compound	space group	case	theory	remark	result	expt.
hexagonal TlGaSSe	P63mc, no. 186	-	MACE-MPA-0+D3(BJ) (machine-learned potential)	-	formation enthalpy -0.4 eV/atom	-
trigonal KNiGaF6	P312, no. 149	up-up-down spin configuration	r2SCAN	-	total magnetic moment per atom 0.1 μ_B/atom	-
rhombohedral Sr2TeCl2	R-3m, no. 166	-	SCAN+rVV10	-	effective mass of electrons 0.57 m_0	-
Ga2SnI6	R3	-	rev-vdW-DF2	-	calculated VBM–CBM gap 1.7 eV	-
triclinic Ti2Mo8AlNi	P-1, no. 2	-	PET-OMat-S (machine-learned potential)	-	formation enthalpy -0.1 eV/atom	-
VCo2Pb	Fm-3m	-	HSE12s	doubtful	volume per atom 17 Å^3/atom	-
tetragonal MgZn2O3	I-4m2, no. 119	-	GW (G0W0@PBEsol)	-	calculated VBM–CBM gap 3.0 eV	MgZn2O3 (alloy, P63mc): band gap = 3.99 eV (film, optical transmission)
monoclinic aluminum niobate	-	uniaxial strain ε = +1.5% along [010]	r2SCAN	-	E_strain 2.283 meV atom⁻¹; σ_uniaxial (tensile > 0) 4.137 GPa	-